Computed values

Crystal; Space group; System; Method; Remark; Result; observed
epsilon-indium monoselenide; P-6m2, no. 187; +2.4% (0001) biaxial strain, out-of-plane dimension fixed; HSE06+D3(BJ); -; calculated VBM–CBM gap 0.8 eV; unstrained InSe (P-6m2): band gap = 1.31 eV (4 K, near-band-edge photoluminescence peak)
CsRbHCl; R3m; -0.8% biaxial strain in the (0001) plane; HSE06; -; calculated VBM–CBM gap 4.2 eV; -
barium monoxide; P63/mmc, no. 194; -; r2SCAN; -; energy per atom referenced to the P63mc structure -56.17 meV/atom; -
chalcopyrite magnesium silicon arsenide; -; -; PBEsol on HSE06 bands with spin–orbit coupling; -; "isotropic average of the electron mobility at room temperature 494.4 cm2/V·s; basal-plane electron mobility at room temperature 535.5 cm2/V·s; 300 K electron mobility along the crystallographic c-axis 412.2 cm2/V·s; 300 K hole mobility μp, avg. over crystal directions 433.3 cm2/V·s; hole mobility in the ab plane at room temperature 331.2 cm2/V·s; μh (∥ c, 300 K) 637.6 cm2/V·s"; -
lithium orthotantalate; C2/m, no. 12; -2% (001) biaxial strain; PET-MAD-S 1.6 (machine-learned potential); -; atomic volume 9 A^3/atom; unstrained Li3TaO4 (C2/c): volume = 9.39 Å³/atom (diffraction)
half-Heusler TiIrAs; -; under 8 GPa pressure; LDA; without LO-TO splitting; highest optical phonon frequency at Γ 280 cm⁻¹; -
Li2CdSiSe4; I-4, no. 82; -; r2SCAN+D3(BJ); -; electron effective mass m* 0.29 m0; -
titanium tin hydride Ti3SnH; Pm-3m, no. 221; -; optB88-vdW; -; calculated VBM–CBM gap 0.0 eV; -